Computed values

When HfSbV (I4/mmm) (ε$_{biax}$ = +0.5% in the (110) plane) is calculated with PET-OMat-S (machine-learned potential), the volume is 19 Å³ per atom.

We ran r²SCAN+D3(BJ) on O$_{7}$P$_{4}$Se (P-1) (pressure: 4 GPa) and found that its volume is 13 Å³ per atom.

We ran r2SCAN on CaBe2Ge2-type Ir$_{2}$Si$_{2}$Y (-2.4% uniaxial strain parallel to [001]) and found that its volume is 16 Å³ per atom. In the lab, unstrained Ir2Si2Y (P4/nmm) shows a volume of 16.12 Å³/atom (293 K, diffraction).

When CrS (chromium monosulfide) (P6$_{3}$/mmc) (ε$_{biax}$ = +2.4% in the (0001) plane) is calculated with LDA, the volume is 13 Å³ per atom. Experimentally, unstrained CrS (P63/mmc) has a volume of 14.81 Å³/atom (diffraction).

When Na$_{3}$O$_{4}$Re (Imm2) is calculated with PBEsol, the volume is 16 Å³ per atom.

When Pt$_{2}$Se$_{3}$Te$_{3}$Ti (P31m) (ε$_{biax}$ = +2.4% in the (0001) plane) is calculated with r²SCAN+D3(BJ), the volume is 25 Å³ per atom.

When La$_{4}$O$_{12}$Ti$_{3}$ (R-3) is calculated with PET-MAD-S 1.6+D3(BJ) (machine-learned potential), the volume is 12 Å³ per atom. In the lab, it shows a volume of 12.33 Å³/atom (diffraction).

When Hf$_{2}$O$_{7}$V$_{2}$ (C2/m) is calculated with PET-OMat-S (machine-learned potential), the volume is 14 Å³ per atom.

We ran r2SCAN on ordered Ta$_{0.25}$Nb$_{0.75}$As$_{0.5}$P$_{0.5}$ (Cm) (ε$_{biax}$ = +2.25% in the (001) plane) and found that its volume is 17 Å³ per atom.

When GdHS (P4/nmm) (pressure: 4 GPa) is calculated with PBEsol, the volume is 15 Å³ per atom.

When ordered Mo$_{0.5}$W$_{0.5}$N$_{2}$ (P-6m2) (ε$_{biax}$ = +3% in the (11-20) plane) is calculated with r2SCAN, the volume is 10 Å³ per atom.

We ran PBEsol on AgCo$_{9}$Cu$_{2}$ (P-1) (ε$_{biax}$ = -0.5% in the (001) plane) and found that its volume is 11 Å³ per atom.

When Ga$_{2}$Hf$_{3}$ (P4/mbm) is calculated with SevenNet-l3i5 (machine-learned potential), the volume is 19 Å³ per atom.

We ran PET-OMAD-S (machine-learned potential) on MoO$_{2}$PSr (P4/mmm) and found that its volume is 15 Å³ per atom.

We ran r2SCAN on ordered Sn$_{0.5}$Ge$_{3.5}$C (I-4m2) (-0.75% uniaxial strain parallel to [100]) and found that its volume is 19 Å³ per atom.

When ordered Ga$_{0.25}$Al$_{0.75}$P$_{0.5}$As$_{0.5}$ (Cmm2) is calculated with HSE06, the volume is 22 Å³ per atom.

We ran PET-OMat-S (machine-learned potential) on MoP (molybdenum monophosphide) (P6$_{3}$/mmc) (ε$_{biax}$ = +2% in the (0001) plane) and found that its volume is 15 Å³ per atom. Measurements on unstrained MoP (P-6m2) find a volume of 14.35 Å³/atom (diffraction).

We ran PBEsol on Ba2CaCu2Tl2O8 (I4/mmm) (at 16 GPa) and found that its volume is 13 Å³ per atom. When Ba2CaCu2Tl2O8 (I4/mmm) at ambient pressure is measured, the volume is 14.52 Å³/atom (diffraction).

We ran r2SCAN on PtS$_{4}$Sn (P-4m2) (+2% uniaxial strain parallel to [001]) and found that its volume is 22 Å³ per atom.

We ran SevenNet-0 (machine-learned potential) on thortveitite-type Sc2Ge2O7 (C2/m) and found that its volume is 13 Å³ per atom.

When AlBGa$_{3}$Sb$_{5}$ (R3m) is calculated with PET-OMat-S (machine-learned potential), the volume is 28 Å³ per atom.

When Ge$_{2}$PbSi (Pmm2) (ε$_{biax}$ = -1.5% in the (001) plane) is calculated with PBEsol, the volume is 26 Å³ per atom.

When ordered Ag$_{2}$CdSi$_{0.5}$Ge$_{0.5}$S$_{4}$ (Pm) is calculated with r2SCAN, the volume is 23 Å³ per atom.

We ran LDA on Al$_{2}$GeMn (Cmcm) (NM calculation) and found that its volume is 14 Å³ per atom.

We ran SevenNet-l3i5 (machine-learned potential) on ordered Ga$_{0.875}$Al$_{0.125}$N (Cm) (pressure: 8 GPa) and found that its volume is 11 Å³ per atom.

When Ga$_{6}$InP$_{4}$Sb$_{3}$ (Cm) is calculated with r2SCAN, the volume is 24 Å³ per atom.

When ordered MnSi$_{0.5}$Ge$_{0.5}$ (P2$_{1}$) is calculated with r2SCAN (remark: doubtful), the volume is 13 Å³ per atom.

When CaGe2O5 (P-1) is calculated with r2SCAN, the volume is 11 Å³ per atom. When it is measured, the volume is 11.35 Å³/atom (diffraction).

We ran PBEsol on PtNi3O6 (R3) (remark: not the ground state) and found that its volume is 10 Å³ per atom.

We ran PET-OMat-S (machine-learned potential) on AuSb$_{3}$Sn$_{2}$ (Cm) (Imm2 configuration) and found that its volume is 35 Å³ per atom.

When AlGaLaZn$_{2}$ (Imm2) is calculated with r2SCAN, the volume is 20 Å³ per atom.

We ran PBEsol on CrAs2 (Pnn2) (at 2.5 GPa) and found that its volume is 16 Å³ per atom.